First-principles data

Within GGA-PBE, tetragonal Co1 Ga2 Ru1 (space group P4/mmm, no. 123) is found to have a total density of states (TDOS) at E_F of 0.498 states/eV per atom and a Fermi velocity averaged over the Fermi surface of 4.000 10⁵ m/s. Within SevenNet-0 (machine-learned potential), a (100)-oriented tetragonal Ag1 Cu1 In4 surface (space group I422, no. 97) (13.5 Å film) is found to have a specific surface energy of 0.39 J m⁻². Within HSE06, the Se_Pb⁰ defect in rhombohedral Cd1 Pb1 S1 Se1 (space group R3m, no. 160) (28-atom cell) is found to have a calculated largest energy gap near the Fermi level of 1.680 eV and a calculated occupied-unoccupied gap of 1.680 eV. A free-standing 2D crystal of monoclinic F6 Sn1 Zr1 (space group P2/c, no. 13) (1 layer) was studied in rev-vdW-DF2 (remark: doubtful), where its average electron effective mass equals 1.83 m_e. Within r²SCAN, the P_In⁰ defect (next to 1 N) in rhombohedral In2 N1 P1 (space group R3m, no. 160) (28-atom cell) is found to have a maximum host-atom displacement of 0.409 Å. Cl substituting for Te (site 1 of 3) in Pt4Se5Te3 (space group P3m1) (1 in 9) was studied in PBE+D3(BJ), where its N(E) within ~0.4 eV of E_F equals 0.346 states/eV per atom. Within GLLB-SC, monoclinic Mo2 S3 Te1 (space group Cm, no. 8) is found to have an average electron effective mass of 0.63 m_e. In experiments on SnSe (orthorhombic (GeS-type, Pnma)), the electron affinity is 4.03 eV ((100) face, photoemission plus optical absorption). Within r²SCAN, a (001)-oriented NaCl-type stannous selenide surface (6.0 Å film) is found to have a CBM depth below vacuum of 3.20 eV. Within r²SCAN+SOC, a neutral C-on-Si antisite in Zr2CSi (space group Pmc21) (32-atom cell, from the pure elements) (remark: doubtful: it includes the strain energy of another functional's geometry) is found to have a defect formation enthalpy ΔH_f of 0.62 eV. cubic Fe1 W3 (space group Fm3̄m, no. 225) was studied in MACE-MPA-0 (machine-learned potential), where its shear modulus (VRH average) equals 99.28 GPa, its polycrystalline Young's modulus (Hill) equals 265.8 GPa, its elastic stiffness c11 equals 382.1 GPa, its elastic stiffness c12 equals 221.5 GPa, its elastic stiffness c44 equals 114.4 GPa and its ν_VRH equals 0.339. The Sn_Ge⁰ defect (site 1 of 2) in monoclinic Ge1 N4 Si1 Sn1 (space group Pm, no. 6) (28-atom cell) was studied in HSE06@PBE, where its calculated largest energy gap near the Fermi level equals 2.709 eV and its calculated occupied-unoccupied gap equals 2.709 eV. Within PBE+D3(BJ)+U, the V_Zn⁰ defect in cubic Mg3 O4 Zn1 (space group Pm3̄m, no. 221) (32-atom cell) (remark: doubtful) is found to have a total magnetic moment per cell of 2 μB. Within GGA-PBE, a (112̄0)-oriented rhombohedral Mg1 Pb1 Se1 Te1 surface (space group R3m, no. 160) (8.5 Å film) is found to have an ionization energy of 5.08 eV. Within LDA (VWN), orthorhombic Al3 Ni1 Ru2 (space group Cmmm, no. 65) (under +0.75% of biaxial strain in the (001) plane) (remark: doubtful) is found to have a N(E) within ~0.4 eV of E_F of 0.323 states/eV per atom. Within GGA-PBEsol, a (100)-oriented tetragonal O1 Rb1 Tl1 surface (space group P4/nmm, no. 129) (5.1 Å film) is found to have a specific surface energy of 0.13 J m⁻². Within GGA-PBE, a (110)-oriented tetragonal C3 Hf1 Nb1 Ta1 surface (space group I4mm, no. 107) (9.1 Å film) is found to have a N(E) within ~0.2 eV of E_F of 0.239 states/eV per atom.